Task: estimate the DFT (PBE) result for the Te_Cl defect in a sheet of Cl3Sc (1 in 24) (remark: doubtful).
Answer: electron affinity 5.8 eV

Task: estimate the DFT-LDA result for the P_Se defect (site 4 of 7) in Hf4Se7Te (Pm) (1 in 14).
Answer: computed gap between filled and empty levels 0.000 eV

Q: What does DFT-LDA give for Sn substituting for Si (10-fold site) in CoNiSi4 (R-3m) (25% Sn)?
A: The lattice constant a is 3.858 Å, the lattice constant c is 19.82 Å, the mean distance from the doped site to its 10 nearest neighbours is 2.698 Å and the change in volume per atom is 14.00 %.

Task: estimate the DFT (r2SCAN) result for the (111) facet of cubic BaCl2 (Fm-3m) (12.8 Å film).
Answer: electron affinity 1.3 eV

Task: estimate the DFT (PBE) result for the (110) facet of Ba3P2SZn (P4/mmm) (13.2 Å film).
Answer: ionization potential 3.3 eV

Task: estimate the DFT (PBE) result for the Cd_In defect in a sheet of GaInSeTe (11.1% Cd) (remark: doubtful).
Answer: work function 5.1 eV

Task: estimate the PBE+D3(BJ) result for Ga2SSe (P3m1).
Answer: lattice constant a 3.694 Å and lattice constant c 31.35 Å

Q: What does LAK give for the (010) facet of BLiO2 (P21/c) (4.4 Å film)?
A: The ionization potential is 7.8 eV.

Task: estimate the DFT-LDA result for a 2D sheet of NbPdS6Ta (Cm) (1 layer).
Answer: density of states within about 0.2 eV of the Fermi level 0.152 states/eV per atom

Q: What does DFT (PBE) give for Al3In (P63/mmc)?
A: The lattice constant a is 5.925 Å, the lattice constant c is 5.141 Å, the density is 4.159 g/cm³, the mean distance to the nearest neighbour is 2.887 Å and the shortest distance between two atoms is 2.862 Å.

Task: estimate the MACE-MPA-0+D3(BJ) (machine-learned potential) result for the Sn_In defect in zinc-blende InP (1 in 16).
Answer: substitution energy 0.6 eV

Task: estimate the PBE+D3 result for Hg2In (I4/mmm).
Answer: volume 26 Å³ per atom

Q: What does PET-OMAD-S (machine-learned potential) give for the (100) facet of KLiS2Zn (I-4m2) (7.8 Å film)?
A: The surface energy is 0.4 J/m².

Q: What does DFT-LDA give for NTi2 (I41/amd)?
A: The lattice constant a is 4.076 Å, the lattice constant c is 8.704 Å, the density is 5.042 g/cm³, the mean distance to the nearest neighbour is 2.015 Å and the shortest distance between two atoms is 2.015 Å.
As measured, it has a = 4.144, c = 8.787 Å (δ'). As measured, NTi2 (P42/mnm) has a density of 4.913 g/cm³ (X-ray density).

Q: What does DFT (PBEsol) give for Rh2Sn (Pnma)?
A: The lattice constant a is 5.517 Å, the lattice constant b is 4.198 Å and the lattice constant c is 8.025 Å.
In the lab, Rh2Sn (Pnma) shows a = 5.52, b = 4.221, c = 8.209 Å (diffraction, on the paper's own axes).

Q: What does DFT (PBE) give for the (11-20) facet of HfMoN2 (P-6m2) (7.3 Å film)?
A: The density of states within about 0.2 eV of the Fermi level is 0.546 states/eV per atom.

Q: What does DFT (PBEsol) give for the V_O^0 defect (site 1 of 3) in GeO8Si3 (C2/m) (36-atom cell, from the pure elements)?
A: The formation energy is 5.4 eV.

Task: estimate the DFT-LDA result for the V_Sn^0 defect (site 1 of 2) in Ag11CuSn4 (Fmm2) (32-atom cell, from the pure elements) (remark: doubtful: it includes the strain energy of another functional's geometry).
Answer: formation energy 2.0 eV

Task: estimate the DFT (PBE) result for RuCoSi (P-62m).
Answer: density of states within about 0.4 eV of the Fermi level 1.066 states/eV per atom, spin polarisation near the Fermi level -41.78 % and largest spin moment on one atom 1.299 μB

Task: estimate the hybrid DFT (HSE06) result for BiGe2SbTe5 (Cm) (remark: doubtful: the gap is so narrow that the bands may be crossed or inverted).
Answer: computed band gap 0.1 eV

Q: What does PBE+D3(BJ) give for 3R-MoS2 (R3m) (remark: doubtful)?
A: The mean electronic relative permittivity is 13.06 and the long-wavelength refractive index (mean over directions) is 3.615.
As measured, it has a refractive index of 4.12 (3-layer polytype, at 1520 nm, in the basal plane, s-SNOM imaging of waveguide modes). As measured, MoS2 (2H, P63/mmc) has an electronic permittivity of 15.2 (in the basal plane, infrared reflectivity).

Q: What does r2SCAN+D3(BJ) give for a 2D sheet of SSnTe (P3m1) (5 layers)?
A: The cleavage energy is 0.3 J/m².

Task: estimate the DFT (PBE) result for the (001) facet of PtSiTi (Pnma) (14.8 Å film).
Answer: work function 4.2 eV

Task: estimate the DFT (PBEsol) result for Ga substituting for Mn in L12 Ni3Mn (Pm-3m) (1 in 8).
Answer: substitution energy -1.0 eV